{"compound": "Tl2SrTe2", "space_group": "#166", "method": "r²SCAN+rVV10", "heat of formation [eV/atom]": -0.99}
{"compound": "SrCr2O4", "space_group": "#11", "method": "r²SCAN+rVV10", "atomic volume [Å3/atom]": 12.3, "expt.": "SrCr2O4 (Pmmn): volume 12.51 Å³/atom (diffraction)"}